First-principles data

| Compound | Symmetry | Method | Calculated minimum direct energy gap [eV] | measured |
|---|---|---|---|---|
| GaAl2N3 | P63mc | DFT-HSE06 | 4.582 | GaAl2N3 (alloy, P63mc): band gap 4.87 eV (film, optical transmittance and reflectance) |
| rhombohedral Cd<sub>4</sub>Mg<sub>2</sub>S<sub>7</sub>Zn | R3m, #160 | DFT-HSE06 | 2.556 | - |